DFT results

| compound | symmetry | system | measured | method | remark | result |
|---|---|---|---|---|---|---|
| Bi3SbTe6 | Pm, no. 6 | sheet, 2-layer-thick film | - | PBEsol+D3(BJ) | - | ionization potential (IP) 4.9 eV |
| SnCN2H5IBr2 | Pm, no. 6 | - | - | PET-MAD-S 1.6 (machine-learned potential) | - | max. Γ phonon freq. (computed cell) 3599 1/cm |
| GeBiSbSe4 | - | Mg_{Sb} in a sheet, on 1 of 4 sublattice sites | - | DFT-LDA | - | work function φ 5.4 eV |
| W4SnMo3S16 | P-6m2, no. 187 | - | - | GGA-PBE | doubtful: it includes the strain energy of another functional's geometry | ΔEf -0.6 eV/atom |
| Au2Cu | P-3m1, no. 164 | - | - | DFT-LDA | doubtful: it includes the strain energy of another functional's geometry | ΔEf 0.0 eV/atom |
| BiSbSe2Te | R3m, no. 160 | sheet, 3-layer-thick film | - | PBE+D3(BJ) | - | nearest-neighbor distance averaged over all atoms 2.940 Å; geometric thickness (center to center of the outermost atoms) 26.36 Å; average spacing between adjacent layers 9.654 Å |
| wurtzite gallium arsenide(10-10) surface | P6_3mc, no. 186 | 6.9 Å thick | GaAs (F-43m): electron affinity 4.07 eV (p-type) | GGA-PBE | - | EA 3.7 eV |
| MgSn2GeO4 | Pm, no. 6 | sheet, 1-layer-thick film | - | r2SCAN+rVV10 | - | ΔEf -1.5 eV/atom |
| Ta5NbN6 | Cm, no. 8 | - | - | DFT-LDA | doubtful | DOS within ~0.4 eV of EF 0.116 states/eV per atom |
| BaNCSCl | P2_1/m, no. 11 | - | volume 23.32 Å³/atom (diffraction) | r²SCAN | - | atomic volume 23 Å^3/atom |
| Pb2SeS | P4/mmm, no. 123 | - | - | r²SCAN | - | bulk elastic modulus 54 GPa |
| NbCrAlC | P-6m2 | (11-20) surface, 7.4 Å film | - | r²SCAN | - | magnetic moment 0.5 Bohr magnetons per atom |
| RhIrO4 | Cmmm, no. 65 | neutral V_{O} (next to 2 Ir and 1 Rh), 24-site supercell | - | GGA-PBEsol | - | DOS within ~0.4 eV of EF 0.474 states/eV per atom |
| arsenopyrite iron arsenic sulfide(0 1 0) surface | - | 8.4 Å thick | - | HSE | doubtful: the step to a band edge, which was taken from another method's bands, may not hold here | ionization potential (IP) 5.0 eV |
| PbCdSeTe(11-20) surface | R3m, no. 160 | 8.5 Å thick | - | HSEsol | - | EA 3.8 eV |
| orthorhombic perovskite strontium hafnate(1 0 0) surface | Pnma, no. 62 | 8.6 Å thick | - | GGA-PBEsol | - | nearest-neighbor distance averaged over all atoms 2.097 Å; film thickness measured between the outermost atomic centers 7.595 Å; shortest interatomic distance 1.921 Å |
| Cs2PdPt2S4 | C2/m, no. 12 | - | - | optB88-vdW | - | electron effective mass 1.64 mₑ |
| LaFe2Si2(1 0 0) surface | I4/mmm, no. 139 | 4.1 Å thick | - | SevenNet-0 (machine-learned potential) | - | E_surf 1.4 J/m^2 |
| RuNiGeSi | P2_1, no. 4 | - | - | GGA-PBE | - | ΔEf -0.4 eV/atom |
| TaNb3N4 | Pmm2 | neutral N vacancy (next to 5 Nb and 1 Ta), 32-atom cell, from the pure elements | - | RPBE | doubtful: it includes the strain energy of another functional's geometry | ΔEf 4.4 eV |
| AgCu | C2/m, no. 12 | - | - | GGA-PBEsol | - | DOS within ~0.2 eV of EF 0.294 states/eV per atom; average Fermi velocity 9.924 10⁵ m/s |
| anti-NiAs-type niobium nitride | - | - | volume 10.55 Å³/atom (diffraction) | PET-OMAD-S (machine-learned potential) | - | atomic volume 10 Å^3/atom |
| NiWO4 | P2/c | - | a = 4.599, b = 5.661, c = 4.907 Å (powder, on the paper's own axes) | r²SCAN | not the ground state | lattice parameter a 4.583 Å; b 5.661 Å; lattice parameter c 4.903 Å |
| BaAlSi(11-20) surface | P-6m2, no. 187 | 10.7 Å thick | - | DFT-LDA | - | work function φ 3.3 eV |
| Cs2NF(1 0 0) surface | Imm2, no. 44 | 7.4 Å thick | - | r²SCAN | - | EA 3.3 eV |
| Si2CGe | P3m1 | N substituting for C (site 3 of 4), 1 in 12 | - | rev-vdW-DF2 | - | DOS within ~0.4 eV of EF 0.175 states/eV per atom |
| GaAl2P3 | P3m1 | (11-20) surface, 3.9 Å film | - | GGA-PBE | - | EA 3.7 eV |
| molybdenum(0 0 1) surface | Im-3m, no. 229 | 11.0 Å thick | Mo (Im-3m): mean surface energy 2.6 J/m² | SevenNet-l3i5 (machine-learned potential) | - | E_surf 3.6 J/m^2 |
| alpha-tin selenide | Pnma, no. 62 | sheet, 3-layer-thick film | SnSe (orthorhombic (GeS-type, Pnma)): ionisation energy 4.92 eV ((100) face, XPS secondary cut-off) | rev-vdW-DF2 | - | ionization potential (IP) 4.5 eV |
| gallium selenide | - | Zn_{Ga} in a sheet, on 1 of 18 sublattice sites | - | GGA-PBEsol | - | lattice parameter a 3.774 Å; geometric thickness (center to center of the outermost atoms) 4.837 Å; mean distance between the dopant and its 4 nearest neighbours 2.435 Å; change in the in-plane area per atom 0.898 % |
| Ti2GeSi3 | C2, no. 5 | - | - | PET-OMat-S (machine-learned potential) | - | ΔEf -0.5 eV/atom |
| trigonal barium disilicide(11-20) surface | P-3m1, no. 164 | 6.1 Å thick | - | GGA-PBEsol | - | DOS within ~0.2 eV of EF 0.534 states/eV per atom |